First-principles data

Calculations on LiTaPtZn (space group F-43m) with GGA-PBEsol yield a formation energy per atom of -0.4 eV/atom.
Experimentally, Fe (Im-3m) has a volume of 11.84 Å³/atom (diffraction). Calculations on bcc Fe with GGA-PBEsol yield a volume of 11 Å^3/atom.
With DFT-LDA, we obtain for RuCoAg2Al6 (space group P3m1) (-3.6% biaxial strain in (10-10), no Poisson relaxation) a density of states within about 0.2 eV of the Fermi energy of 0.333 states/eV per atom.
Calculations on Sc4Po3Te (space group Pm-3m) with optB88-vdW yield a formation energy per atom of -0.9 eV/atom.
Calculations on CaZn2As2 (space group P4/nmm) (in the unit cell of CaCu2As2) with GGA-PBEsol yield a reflectance at 589 nm of 58.86 %, a RI at 589 nm of 2.115, a RI at 193 nm of 1.080 and an extinction coefficient κ (λ = 193 nm) of 2.279.
Calculations on Al4Bi3Sb (space group I4mm) with MS-B86bl (remark: doubtful: it relaxed to a cell whose proportions differ from the given one's by over 8%) yield a formation energy per atom of 0.1 eV/atom.
Calculations on V4Pd (space group Fmmm) (at 8 GPa) with r²SCAN yield a d_max from V to its first coordination shell of 3.056 Å and a change in cell volume of -3.651 %.
With r²SCAN, we obtain for Sc3GaAl3N7 (space group R3m) a hole conductivity effective mass (directional harmonic mean) of 0.669 mₑ.
Experiment gives TaN (P6/mmm) a volume of 11.28 Å³/atom (diffraction). With SOGGA11, we obtain for δ-TaN (space group Fm-3m) a volume of 11 Å^3/atom.
With HISS, we obtain for C3S8 (space group P-1) (at 3 gigapascals) a calculated direct gap Eg,dir of 2.786 eV.
Calculations on ScPt3Ge (space group P4mm) with r²SCAN yield a density of states within about 0.2 eV of the Fermi energy of 0.360 states/eV per atom, a Voigt–Reuss–Hill shear modulus of 47.57 GPa, a Hill Young's modulus EH of 128.0 GPa, a single-crystal elastic constant C11 of 204.1 GPa, a single-crystal elastic constant C12 of 114.6 GPa and a single-crystal elastic constant C13 of 95.37 GPa.
With RPA@r2SCAN, we obtain for Al3N2Sb (space group Immm) a formation energy per atom of -0.3 eV/atom.